First-principles data

crystal	space group	system	theory	remark	maximum zone-center phonon frequency (no LO-TO splitting) [cm^-1]	measured
KAgC2	No. 123	-0.75% (110) biaxial strain	GGA-PBEsol	without LO-TO splitting	2002	unstrained KAgC2 (P4/mmm): highest zone-centre phonon 1963 cm⁻¹ (Raman)
In2PAs	No. 156	-	GFN1-xTB (tight binding)	without LO-TO splitting	347	-
MnFe2Pt3	No. 10	using the MnFe2Ni3 cell parameters	PET-OMat-S (machine-learned potential)	without LO-TO splitting	361	-
wurtzite BeTe	No. 186	at 1 GPa	GGA-PBEsol	without LO-TO splitting	520	BeTe (F-43m): highest zone-centre phonon 461 cm⁻¹ (film, Raman scattering)
PbGe5Si2	No. 25	-	HSE06 hybrid DFT	without LO-TO splitting	402	-
D019 YMg3	P63/mmc	-	GGA-PBEsol	without LO-TO splitting	254	-
RbKLi2Se2	No. 99	+1.5% (110) biaxial strain	r²SCAN+D3(BJ)	without LO-TO splitting	368	-
Ta2CrIr	No. 123	at 16 GPa	MACE-MPA-0 (machine-learned potential)	without LO-TO splitting	222	-